First-principles data

NaCl-type lanthanum phosphide, at 8 GPa | DFT (r2SCAN) | atomic volume 26 A^3/atom [measured: LaP (Fm-3m) at ambient pressure: volume = 27.34 Å³/atom (diffraction)]
2H-silicon carbide (P63mc, no. 186), -1.5% biaxial strain in the (0001) plane | revPBE | computed energy band gap 2.3 eV [measured: unstrained SiC (2H, P63mc): band gap = 3.2 eV]